| Compound | Symmetry | Case | Method | Remark | Net magnetic moment [μB per atom] | measured |
|---|---|---|---|---|---|---|
| Fe$_2$SrAs$_2$(1 0 1) | I4/mmm, no. 139 | 7.5 Å slab | DFT-r2SCAN | - | 1.00 | - |
| CrCo2Al | Fm-3m | (110) surface, 6.0 Å film | DFT-PBEsol | doubtful | 0.28 | - |
| Fe2Ni | - | (10-10) film, about 10 Å thick ({211} on the underlying cubic axes), with Mn for the outermost Fe | AM05 | - | 2.23 | - |
| austenite (Fe) | - | - | PW91 | - | 0.96 | Fe (fcc, Fm-3m): saturation moment per atom = 2.5 μB (film, metastable fcc, epitaxial, high-spin, lattice constant 3.65 A) |
| NiFeB | Fmmm, no. 69 | - | DFT-PBEsol | - | 0.54 | - |
| PdFe(11$\bar{2}$0) | R$\bar{3}$m, no. 166 | 5.3 Å slab | DFT-PBEsol | - | 1.65 | - |
| PdCo$_6$(1 0 0) | C2/m, no. 12 | 7.8 Å slab | DFT-PBEsol | - | 1.59 | - |
| CuCo$_4$(0 0 1) | Immm, no. 71 | 6.1 Å slab | DFT (LDA) | - | 1.35 | - |
| OsCaBa$_2$O$_6$(1 1 0) | Fm$\bar{3}$m, no. 225 | 9.0 Å slab | DFT-PBE | doubtful | 0.20 | - |
| PtNi | C2/m, no. 12 | - | DFT-PBE | - | 0.55 | Ni0.5Pt0.5 (alloy, Fm-3m): saturation moment per atom = 0.22 μB (average moment per atom) |
| Bi$_2$Mg$_2$Eu(0001) | P$\bar{3}$m1, no. 164 | 15.3 Å slab | DFT-PBEsol | - | 1.40 | - |
| Ti$_2$Cl$_3$Br$_3$ | R3, no. 146 | - | PBE+D3(BJ) | - | 0.25 | - |
| NbTaV$_2$O$_8$ | Imm2, no. 44 | - | DFT-PBEsol | - | 0.33 | - |
| AlFeLa$_2$O$_6$ | R$\bar{3}$, no. 148 | - | HSEsol | not the ground state | 0.50 | - |
| Fe5Ni | R-3m | (11-20) surface, 3.9 Å film | DFT-PBE | - | 2.53 | - |
| Co2PtNi2 | R3m | (11-20) surface, 3.9 Å film | DFT-r2SCAN | - | 1.22 | - |